rhombohedral PbCd$_{2}$TiO$_{6}$(10$\bar{1}$4) surface (#146); r2SCAN; specific surface energy: 0.9 J m-2
rhombohedral MgNiO$_{2}$ (#166); r²SCAN+U; mass density: 5.18 g cm⁻³; E$_{hull}$ (compound itself excluded from the hull): 17 meV atom⁻¹
Ba2BiGeO6 (Fm-3m); r²SCAN+rVV10; cell volume per atom: 14 Å3/atom
trigonal TlSn$_{2}$PTe$_{2}$ (#164); r²SCAN+rVV10; net spin moment: 0.0 μB/atom
MgHgZn2S4 (I-42m), temperature: 300; Boltzmann equation in PET-MAD, on a structure that the potential relaxed and DFT didn't; average lattice thermal conductivity at 300 K from the Boltzmann transport equation with a machine-learned potential: 3.37 W/m-K; maximum directional lattice thermal conductivity κ$_{lat}$ at T = 300 K (BTE with MLIP force constants): 3.78 W/m-K; Boltzmann-transport lattice thermal conductivity κ$_{l}$ along the poorest-conducting direction at 300 K from a machine-learned force field: 2.56 W/m-K; max/min LTC anisotropy at 300 K (MLIP-BTE): 1.47; average isotopically pure lattice thermal conductivity at 300 K (BTE, machine-learning potential): 3.44 W/m-K; average fractional linewidth Γ/ω at T = 300 K from the phonon BTE with an ML potential: 1.97 %
monoclinic Pt$_{2}$Sn$_{2}$SeS (#4); r2SCAN; mass density: 10.09 g cm⁻³; E$_{hull}$ (compound itself excluded from the hull): 9 meV atom⁻¹; cohesive energy (E$_{coh}$): 4.54 eV atom⁻¹
trigonal In$_{2}$SnSe$_{4}$ (#164); r2SCAN; mass density: 5.19 g cm⁻³; E$_{hull}$ (compound itself excluded from the hull): 55 meV atom⁻¹; cohesive energy (E$_{coh}$): 3.16 eV atom⁻¹
InAl2BiSb2 (Imm2); r²SCAN+rVV10; compression modulus: 50 GPa
tetragonal LiAlO$_{2}$ (lithium metaaluminate) (#122), temperature: 300; r2SCAN; κ$_{L}$ along c at 300 K (r2SCAN-BTE): 37.56 W/m-K; vs measured: LiAlO2 (P41212): thermal conductivity = 13.5 W/(m K) (300 K, experimental value quoted from Ortiz et al.)
GaAlP2 (I-42d), carriers: holes; a thermal average over PBEsol's bands (fitted to HSE06's, with spin-orbit coupling); conductivity effective mass of holes from the HSE06 band structure: 0.591 m_0
orthorhombic LiNbB$_{4}$ (#71); PBEsol; mass density: 4.50 g cm⁻³; E$_{hull}$ (compound itself excluded from the hull): 78 meV atom⁻¹; total density of states (TDOS) at E$_{F}$: 0.21 per eV per atom
rhombohedral Sc$_{2}$TlC (#166), spin-orbit: if heavy; the bands' velocities (r²SCAN, with PBEsol's spin-orbit correction); bare plasma frequency from the r2SCAN functional, after any correction for spin-orbit effects: 3.16 eV
tetragonal BiSb$_{2}$As (#99); r²SCAN+rVV10; Drude plasma frequency for E ∥ a: 2.80 eV; plasma frequency ω$_{p}$ along b: 2.80 eV; Drude plasma frequency for E ∥ c: 0.85 eV; free-carrier plasma frequency along the direction where it is highest: 2.80 eV
ScZrNb4Cu3 (P4/nmm); linear response in PBEsol; electron-phonon coupling constant λ: 1.01
Al5Nb3O12 (P-3c1); r²SCAN+rVV10 with independent particles and HSE06's gap, where absorption reaches 1 per μm (remark: by direct transitions alone, 0.09 eV above the indirect gap); E(α = 1 μm⁻¹): 2.67 eV
Ruddlesden-Popper strontium orthotitanate (#139); HSE06; ε$_{s}$: 65; vs measured: static permittivity = 50
hexagonal InCTe (#187), temperature: 300; Boltzmann equation in r²SCAN+rVV10; average phonon linewidth-to-frequency ratio at 300 K from the Boltzmann transport equation with r2SCAN: 1.00 %; wave-like tunneling fraction of the lattice thermal conductivity at 300 K from the Boltzmann transport equation with r2SCAN: 1.00 %
beta′-Mg$_{9}$Si$_{5}$; r2SCAN; compression modulus: 62 GPa
Ca5Sm2Rh (C2/m); PBEsol; mass density: 3.48 g cm⁻³; total density of states (TDOS) at E$_{F}$: 1.08 per eV per atom
AgScTe2 (P-3m1); HSE06; computed lowest direct bandgap: 1.66 eV
orthorhombic RbTaTeO$_{6}$ (#74); r2SCAN; mass density: 6.00 g cm⁻³; E$_{hull}$ (compound itself excluded from the hull): -87 meV atom⁻¹; cohesive energy (E$_{coh}$): 5.25 eV atom⁻¹
Cu3HgZn2GaSiTe8 (P222), temperature: 600, bands: hse06, doping: 19; r²SCAN's bands fitted to HSE06's (with spin-orbit coupling); bandgap of the input band structure (HSE06 with spin-orbit coupling, negative if the bands overlap): 0.76 eV
BeSiP2 (I-42d), (110) surface; r²SCAN+rVV10; specific surface energy: 1.4 J m-2
orthorhombic LiMg$_{2}$SbP (#63), wavelength: 1064, thickness: 10; r²SCAN, for the best-conducting or the mean polarisation; lowest plasmon excitation energy (polarization-averaged or polarized along the best-conducting direction): 2.26 eV; interband onset energy (interband ε₂ = 1, best-conducting or average polarisation): 2.32 eV